Calculated properties

compound  space group  system  functional  remark  result  observed
CsHgF3  P4/mmm  under +2% of biaxial strain in the (001) plane  HSE06@PBE  -  computed widest DOS gap near the Fermi level EF 2.473 eV; computed energy gap between occupied and unoccupied states 2.473 eV  -
MgZn5Te6  P1  neutral Zn vacancy (site 2 of 5), 24-atom cell  PBEsol  doubtful  net spin magnetization integrated over the cell 0.488 μB; largest local magnetic moment (spin contribution) 0.067 μB  -
Te2As2S(0 1 0) slab  C2/m, no. 12  3.9 Å film  PBE  -  ionisation energy 5.2 eV  -
Cd3ZnO4  Pmmm, no. 47  -  PBEsol  -  N(E) within ~0.4 eV of EF 0.041 states/eV per atom  -
B1 PbS  -  -  r2SCAN  -  computed Eg^dir 0.544 eV  smallest direct gap = 0.41 eV (rocksalt, 300 K, direct)
Mg4ZnO5  C2/m  (100) surface, 4.3 Å film  PBEsol  -  ionisation energy 4.4 eV  -
rutile-type VF2(0 0 1) slab  -  4.9 Å film  PW91  -  total magnetic moment per atom 1.0 μ_B/atom  -
Sr3Ca2O5(0 1 0) slab  C2/m, no. 12  7.0 Å film  PBE  doubtful  computed Eg 2.4 eV  -
Tl2InSbS4  I-42m, no. 121  -  WC  doubtful: it includes the strain energy of another functional's geometry  energy relative to the composition-weighted average of Tl3SbS4 and In3SbS4 in their I-43m forms 1.452 meV/atom  -
GeSi5N8  I-4, no. 82  neutral vacancy on the Si sublattice (VSi) (site 2 of 2), 56-atom cell  PBE  -  net spin magnetization integrated over the cell 4 μB; largest local magnetic moment (spin contribution) 0.360 μB  -
Te-I  -  substitutional Br (BrTe), 1 in 27  PBE+D3(BJ)  doubtful  c-axis length 6.048 Å  -
Mg5SSe3Te(1 0 0) slab  Imm2, no. 44  6.4 Å film  PBE  -  average nearest-neighbour interatomic distance 2.532 Å; film thickness measured between the outermost atomic centers 4.965 Å; shortest interatomic distance 2.418 Å  -
red ZnP2(0 0 1) slab  -  13.8 Å film  HSE06@PBE  -  computed Eg^dir 2.546 eV  bulk ZnP2 (P41212): smallest direct gap = 2.46 eV (optical spectra)
perovskite KMgH3  -  -  PBEsol  -  computed widest DOS gap near the Fermi level EF 2.388 eV; computed energy gap between occupied and unoccupied states 2.388 eV  -
Zr2CN  R-3m, no. 166  -  PBEsol  -  N(E) within ~0.2 eV of EF 0.252 states/eV per atom; Fermi velocity averaged over the Fermi surface 8.172 10⁵ m/s  -
Pb3ZrTi2O9  Pmm2, no. 25  neutral vacancy on the O sublattice (VO) (site 2 of 6), 30-atom cell, from the pure elements  PBE  -  defect formation energy 4.6 eV  -